First-principles data

| Crystal | Symmetry | System | Functional | Volume [Å^3/atom] | lab value |
|---|---|---|---|---|---|
| PtRh$_{4}$Ti$_{5}$ | P4/mmm | - | OFR2 | 14.8 | - |
| CsRb$_{3}$Ni$_{2}$O$_{4}$ | Amm2 | - | DFT (r2SCAN) | 23.6 | - |
| CoNi$_{3}$ | R$\bar{3}$m | +0.8% equibiaxial strain in (0001) | hybrid DFT (HSE06) | 11.7 | - |
| V$_{2}$Os | P$\bar{3}$m1 | - | DFT (LDA) | 12.9 | - |
| In$_{3}$AlAs$_{3}$Sb | Pmm2 | at 2 GPa | DFT (LDA) | 26.7 | - |
| SbAsO4 | I41/a | - | DFT (r2SCAN) | 12.1 | SbAsO4 (P21/m): volume 14.65 Å³/atom (diffraction) |
| barium aluminum sulfide | Cccm | - | DFT (r2SCAN) | 25.8 | - |
| pyrochlore Lu2Ti2O7 | Fd-3m | at 3 GPa | r2SCAN+D3(BJ)+SOC | 11.1 | - |
| ZnTl2SnSb4 | I-42m | - | MACE-MPA-0 (machine-learned potential) | 35.1 | - |
| SrLa$_{2}$AlN | P4/mmm | - | r2SCAN+D4 | 26.9 | - |
| RbHI$_{2}$ | C2/c | - | rVV10 | 40.1 | - |
| CSi$_{2}$ | Imm2 | - | DFT (r2SCAN) | 12.9 | - |